{"compound": "tetragonal ZnInAlS4", "space_group": "No. 82", "method": "HSE06 hybrid DFT", "average volume per atom [Å³/atom]": 23.0}
{"compound": "Hf3Co8Cu", "space_group": "R3m", "system": "(11-26) surface", "method": "r2SCAN meta-GGA", "E_surf [J/m^2]": 2.45}
{"compound": "monoclinic Hf2Ta2C3", "space_group": "No. 12", "method": "r2SCAN meta-GGA", "spectral bandwidth of optical hyperbolicity [eV]": 0.00, "CIE 1976 a,b chroma": 4, "L* value": 73, "a* value": 1, "b* value": 4.3, "minimum plasma frequency over polarization directions [eV]": 3.44}
{"compound": "orthorhombic Pb3SiO8", "space_group": "No. 71", "method": "r2SCAN meta-GGA", "enthalpy of formation [eV/atom]": -1.29}
{"compound": "cubic Pr12MgNi6 (110)", "space_group": "No. 204", "system": "spin-restricted", "method": "r2SCAN meta-GGA", "E_surf [J/m^2]": 0.93}
{"compound": "tetragonal ZrO2 (102)", "method": "r2SCAN meta-GGA", "E_surf [J/m^2]": 1.46, "experiment": "ZrO2 (tetragonal, P42/nmc): mean surface energy 0.9 J/m² (nanostructure, surface enthalpy, nanocrystalline samples, area from XRD crystallite size, oxide melt solution calorimetry)"}
{"compound": "orthorhombic Ba3ZnO4", "space_group": "No. 62", "method": "r2SCANh", "theoretical smallest valence-to-conduction band separation at the same k-point [eV]": 4.28, "theoretical band-gap energy (incl. SOC) [eV]": 4.27, "density [g cm⁻³]": 6.34, "decomposition energy (negative if stable) [meV atom⁻¹]": 89}
{"compound": "antiperovskite Sm3InN", "method": "r2SCAN meta-GGA", "twice the first moment of the Eliashberg function α²F(ω) in r2SCAN [meV²]": 151, "r2SCAN logarithmically averaged phonon energy ħω_log [meV]": 16.0, "depairing current density Jd of the defect-free crystal [MA/cm²]": 0.00}
{"compound": "alpha-Zn2V2O7", "system": "gap: HSE06, wavelength: 589, thickness: 500", "method": "r2SCAN+rVV10", "theoretical EP at the smallest direct gap [eV]": 0.32}
{"compound": "orthorhombic CdInAsS", "space_group": "No. 31", "system": "temperature: 300", "method": "Boltzmann equation in the hybrid HSE06", "orientation-averaged phonon thermal conductivity at room temperature calculated with the HSE06 hybrid functional [W/(m·K)]": 12.59, "smallest principal value of the HSE06 BTE lattice thermal conductivity tensor at room temperature [W/(m·K)]": 11.37, "lattice thermal conductivity anisotropy ratio κ_max/κ_min at room temperature (BTE, HSE06)": 1.21, "mean relative phonon linewidth at room temperature (BTE, HSE06) [%]": 1.08, "proportion of lattice thermal conductivity due to interband phonon tunnelling at room temperature (Boltzmann transport, HSE06) [%]": 0.51}
{"compound": "Er3InN", "space_group": "Pm-3m", "system": "(211) surface", "method": "DFT (PBEsol)", "E_vac − EF [eV]": 3.04}
{"compound": "tetragonal Hf4PdAg", "space_group": "No. 123", "method": "the Boltzmann equation for a metal (on r2SCAN's electron-phonon coupling, with PBEsol's spin-orbit correction)", "conduction-electron mean free path at room temperature calculated with r2SCAN plus any correction for spin-orbit interaction [nm]": 6.8, "electron-phonon resistivity ρe-ph at room temperature [μΩ cm]": 35.20, "r2SCAN square-wire resistivity ρ (w = 8 nm, T = 300 K, any SOC correction included) [μΩ cm]": 46.7, "r2SCAN Drude scattering time τ of electrons at room temperature, including any SOC correction [fs]": 10.9, "resistivity along the most resistive direction divided by that along the least resistive (r²SCAN, any spin-orbit correction included)": 2.20, "minimum over directions of the phonon-limited resistivity ρ at room temperature (r2SCAN, with SOC correction if any) [μΩ cm]": 28.80}
{"compound": "monoclinic Mg3ZnO4", "space_group": "No. 8", "method": "r2SCAN+rVV10", "ε(0)": 6.3}
{"compound": "tetragonal LaFeSi", "space_group": "No. 129", "method": "r2SCAN meta-GGA", "density [g cm⁻³]": 5.97, "decomposition energy (negative if stable) [meV atom⁻¹]": 62, "cohesive energy of the solid [eV/atom]": 4.90, "total DOS at the Fermi energy [per eV per atom]": 0.74}
{"compound": "alpha-ZnP2", "space_group": "No. 96", "method": "r2SCAN meta-GGA", "average volume per atom [Å³/atom]": 19.6, "experiment": "volume 19.99 Å³/atom (diffraction)"}
{"compound": "trigonal K2PtC2", "space_group": "No. 164", "method": "r2SCAN meta-GGA", "B0 [GPa]": 43}
{"compound": "orthorhombic CuGaSeS", "space_group": "No. 24", "system": "element: S, hole: whole", "method": "r2SCAN, with a whole hole", "first inflection point of the S K-edge with a full core hole [eV]": 2471.6, "S K-edge first-peak energy with a full core hole [eV]": 2472.2, "full-core-hole (FCH) S 1s photoabsorption cross section at the lowest-energy peak [Mb]": 0.149, "photon energy of the most intense S 1s NEXAFS resonance with a full core hole [eV]": 2475.3}
{"compound": "tetragonal MgHgTe2", "space_group": "No. 122", "method": "TASK", "theoretical TASK band gap indirectness (E_dir − Eg) [eV]": 0.00}
{"compound": "BaTe2", "space_group": "I4/mcm", "method": "HSE06 hybrid DFT", "theoretical smallest valence-to-conduction band separation at the same k-point [eV]": 1.95, "theoretical band-gap energy (incl. SOC) [eV]": 1.07, "density [g cm⁻³]": 5.56, "decomposition energy (negative if stable) [meV atom⁻¹]": -19}
{"compound": "monoclinic CaY2Se2S2", "space_group": "No. 10", "system": "temperature: 300", "method": "Boltzmann equation in the hybrid HSE06", "mean phonon thermal conductivity at room temperature from Boltzmann transport with the HSE06 hybrid functional [W/(m·K)]": 5.19, "smallest principal value of the HSE06 BTE lattice thermal conductivity tensor at room temperature [W/(m·K)]": 3.11, "lattice thermal conductivity anisotropy ratio κ_max/κ_min at room temperature (BTE, HSE06)": 2.17, "mean relative phonon linewidth at room temperature (BTE, HSE06) [%]": 1.14, "proportion of lattice thermal conductivity due to interband phonon tunnelling at room temperature (Boltzmann transport, HSE06) [%]": 2.48}
{"compound": "monoclinic Ag2CdSiS4 (010)", "space_group": "No. 7", "method": "r2SCAN+rVV10", "E_surf [J/m^2]": 0.40}
{"compound": "trigonal Fe5Ge", "space_group": "No. 164", "system": "double counting: fixed, bands: pbesol, kelvin: 600", "method": "PBEsol+DMFT at 600 K with a fixed double counting, paramagnetic, with an assumed rate for phonons", "DMFT resistivity in the paramagnetic state at 600 K [μΩ cm]": 130, "paramagnetic DMFT Seebeck coefficient at 600 K [uV/K]": -2}
{"compound": "Ba2Ta2O7", "space_group": "Cmcm", "system": "(010) surface", "method": "r2SCAN meta-GGA", "E_surf [J/m^2]": 0.38}
{"compound": "rhombohedral Sb4Te2S", "space_group": "No. 166", "method": "r2SCAN+D4", "shear modulus of elasticity [GPa]": 18, "modulus of elasticity [GPa]": 45}
{"compound": "rhombohedral SrCa3O4", "space_group": "No. 166", "method": "r2SCAN, quasi-harmonic to first order", "mean linear thermal expansion coefficient at room temperature from r2SCAN [ppm/°C]": 12.41, "linear thermal expansivity α averaged from 300 K to 1000 K using the r2SCAN meta-GGA [ppm/°C]": 13.7, "thermodynamic Gruneisen parameter γth at room temperature from the r2SCAN meta-GGA": 1.64, "isochoric temperature derivative of pressure at room temperature from r2SCAN [MPa/K]": 3.97}
{"compound": "trigonal Mg2Ni2Ta2O9", "space_group": "No. 165", "method": "r2SCAN+U", "mean free path at which the normalized cumulative κph reaches 0.5 at room temperature in r²SCAN+U BTE calculations [nm]": 85.7, "four-phonon scattering fraction for heat-carrying modes at room temperature from the Boltzmann transport equation with r2SCAN+U [%]": 4.0, "r2SCAN+U lattice thermal conductivity at room temperature for a grain size of 50 nm, normalized to the bulk value [%]": 43.2}
{"compound": "Ge3As2P", "space_group": "C2/m", "method": "HSE06 hybrid DFT", "average volume per atom [Å³/atom]": 25.3}
{"compound": "tetragonal AgZn2GaSe4", "space_group": "No. 121", "method": "r2SCAN meta-GGA", "enthalpy of formation [eV/atom]": -0.69}
{"compound": "B2 NiGa", "method": "revTPSS", "density [g cm⁻³]": 9.03, "total DOS at the Fermi energy [per eV per atom]": 0.41}
{"compound": "Y2Cu2Se", "space_group": "R-3m", "system": "(01-15) surface", "method": "r2SCAN+D4", "E_surf [J/m^2]": 1.07}
{"compound": "orthorhombic Mg3CdO4", "space_group": "No. 31", "method": "HSE06 hybrid DFT", "net spin moment [μB/atom]": 0.00}
{"compound": "orthorhombic Ca4Cu3Ga", "space_group": "No. 25", "method": "DFT (PBEsol)", "density [g cm⁻³]": 3.71, "decomposition energy (negative if stable) [meV atom⁻¹]": 28, "total DOS at the Fermi energy [per eV per atom]": 0.66}